First-principles data

Calculations on Cu5Mn7O16 (C2/m) with r2SCAN+U yield a ρ of 5.43 g/cm^3, an E_compound − E_competing phases of 26 meV atom⁻¹ and a DOS(E_F) of 0.09 per eV per atom.

With r2SCAN+U, we obtain for the (331) surface of Ba2NiWO6 (Fm-3m) (remark: may be polar) a specific surface energy of 1.2 J/m^2.

Calculations on Tm4Pd3Ge (Pmm2) with linear response in r2SCAN yield an electron-phonon coupling constant λ of 0.47.

With HSE06 (with r2SCAN's spin-orbit coupling added), we obtain for Pb2Ti3O8 (C2/m) (gap: HSE06, wavelength: 589, thickness: 500) a calculated electronic band gap E_g with SOC included of 2.86 eV and a calculated E_g^dir − E_g (with SOC) of 0.22 eV.

Calculations on Ag2ZrTeO6 (R-3) with HSE06 yield a calculated bandgap energy of 3.5 eV.

With HSE06, we obtain for Ba2In2O5 (Ima2) (temperature: 300) a highest principal lattice thermal conductivity at room temperature from the Peierls–Boltzmann equation with the HSE06 hybrid functional of 2.68 W/m·K, a κ_L,avg (300 K, isotopically pure, BTE, HSE06) of 2.54 W/m·K, a HSE06-BTE ratio of four-phonon to total scattering for heat-conducting modes at room temperature of 10.0 %, a κ-weighted median phonon MFP (HSE06, BTE, 300 K) of 39.7 nm, a BTE-calculated a-axis lattice thermal conductivity κ_L at room temperature at the HSE06 level of 2.49 W/m·K and a b-axis lattice thermal conductivity at room temperature (HSE06, phonon BTE) of 2.46 W/m·K.

Calculations on Sc2RuAl3 (P63/mmc) with r2SCAN+rVV10 (remark: the magnetic order is undecided) yield a max. atomic moment of 0.13 μ_B, a μ_0M_s of 0.05 T, a magnitude of the spin polarisation P at the Fermi energy of 20 % and a magnetic energy difference ΔE = E_other − E_FM (lowest-energy other order) of 1 meV per magnetic atom.

With r2SCAN, we obtain for Sc2SnP (R-3m) an incompressibility of 81 GPa.

Calculations on BiZn2VO6 (Pnma) with DD-RSH-CAM with spin-orbit coupling yield a calculated bandgap energy of 5.1 eV. Measurements on BiZn2VO6 (P-1) find a band gap of 2.4 eV (powder, diffuse reflectance).

Calculations on Li2CaGeO4 (I-42m) with r2SCAN yield a phonon thermal conductivity κ_ph in the direction where it is highest, from the Boltzmann equation with r2SCAN at room temperature of 8.68 W/m·K.

Calculations on Ca3In2Si3O12 (Ia-3d) with r2SCANh yield a total (electronic + ionic) dielectric constant of 9.

With r2SCAN+U, we obtain for inverse spinel nickel ferrite (Imma) (remark: without scattering by spins) a r2SCAN+U phonon thermal conductivity in the a direction at room temperature from Boltzmann transport theory of 29.95 W/m·K, a r2SCAN+U phonon thermal conductivity in the b direction at room temperature from the Boltzmann transport equation of 29.57 W/m·K, a phonon thermal conductivity in the c direction at room temperature from the BTE with r2SCAN+U force constants of 27.84 W/m·K, a maximum directional κ_L at room temperature from the r2SCAN+U phonon Boltzmann transport equation of 29.95 W/m·K and an average lattice thermal conductivity of the isotopically pure crystal at room temperature (BTE, r2SCAN+U) of 29.41 W/m·K. As measured, NiFe2O4 (Fd-3m) has a thermal conductivity of 12.3 W/(m K) (polycrystal, 93.3% dense, 300 K, laser flash diffusivity). As measured, NiFe2O4 (inverse spinel, Fd-3m) has a thermal conductivity of 3.8 W/(m K) (298 K, approximate value).